{"compound": "boron subarsenide (B6As)", "method": "r²SCAN", "highest mode slope [cm-1/GPa]": 6.4, "highest mode Gruneisen parameter": 1.19, "least Gruneisen parameter of modes from 50 cm-1": -0.01, "bulk modulus [GPa]": 190, "experiment": "bulk modulus 150 GPa (powder, 300 K, synchrotron X-ray diffraction in a diamond anvil cell)"}
{"compound": "CoMnCrO4", "space_group": "P4122", "method": "r²SCAN+U", "rms displacement along one axis at 0 K (Co) [Å]": 0.033, "rms displacement along one axis at 0 K (Mn) [Å]": 0.041, "rms displacement along one axis at 0 K (Cr) [Å]": 0.036, "rms displacement along one axis at 0 K (O) [Å]": 0.050}
{"compound": "Nd3MnGaS7", "space_group": "P63", "system": "at 600 K", "method": "r²SCAN", "lattice thermal conductivity within one 100 nm grain (a) [W/(m K)]": 0.74, "lattice thermal conductivity within one 100 nm grain (b) [W/(m K)]": 0.74, "lattice thermal conductivity within one 100 nm grain (c) [W/(m K)]": 1.1}
{"compound": "SrSc2Si3O10", "space_group": "P21/m", "system": "T/K = 300", "method": "r²SCAN", "median free path (heat carriers) [nm]": 36, "median speed (heat carriers) [km/s]": 3.4, "median lifetime (heat carriers) [ps]": 11}
{"compound": "Sr4ZnRe2O12", "space_group": "R-3m", "system": "electron transport", "method": "r²SCAN with spin–orbit coupling", "Seebeck coefficient at 900 K (doping 1e+18 per cm³) [μV/K]": -820, "Seebeck coefficient at 900 K (doping 1e+19 per cm³) [μV/K]": -621, "Seebeck coefficient at 900 K (doping 1e+20 per cm³) [μV/K]": -423, "Seebeck coefficient at 900 K (doping 1e+21 per cm³) [μV/K]": -224}
{"compound": "GaAlTe2", "space_group": "P-6m2", "system": "T/K = 600", "method": "r²SCAN+rVV10", "median speed (heat carriers along the worst direction) [km/s]": 1.5, "median lifetime (heat carriers along the worst direction) [ps]": 48}
{"compound": "MnTaO3F", "space_group": "P-1", "method": "r²SCAN+U and HSE06", "strongest infrared line [cm-1]": 616, "strongest infrared line's intensity [km/mol]": 1335, "total infrared intensity [km/mol]": 5004, "highest polar longitudinal frequency [cm-1]": 1009}
{"compound": "cesium octahydridotriborate (CsB3H8)", "space_group": "Cmcm", "method": "r²SCAN", "spontaneous polarisation [μC/cm²]": 0.0}
{"compound": "alpha-barium aluminum pentafluoride", "system": "electron transport", "method": "HSE06 with spin–orbit coupling", "Seebeck coefficient at 900 K (doping 1e+18 per cm³) [μV/K]": -545, "Seebeck coefficient at 900 K (doping 1e+19 per cm³) [μV/K]": -348, "Seebeck coefficient at 900 K (doping 1e+20 per cm³) [μV/K]": -164}
{"compound": "caesium tellurite (Cs2TeO3)", "space_group": "P321", "system": "p-type carriers", "method": "HSE06 with spin–orbit coupling", "Seebeck coefficient at 300 K (doping 1e+18 per cm³) [μV/K]": 713, "Seebeck coefficient at 300 K (doping 1e+19 per cm³) [μV/K]": 515, "Seebeck coefficient at 300 K (doping 1e+20 per cm³) [μV/K]": 318, "Seebeck coefficient at 300 K (doping 1e+21 per cm³) [μV/K]": 132}
{"compound": "GdO2", "space_group": "C2/m", "system": "at 300 K", "method": "r²SCAN", "frequency below which heat is carried in 100 nm grains (50%) [cm-1]": 94, "frequency below which heat is carried in 100 nm grains (90%) [cm-1]": 199}
{"compound": "B6C", "space_group": "R-3m", "method": "r²SCAN", "mean phonon frequency [cm-1]": 724, "Debye temperature of the mean phonon frequency [K]": 1388, "widest phonon gap [cm-1]": 98, "zero point energy [meV/atom]": 134.6, "isochoric specific heat at 298 K [J/(g K)]": 0.974}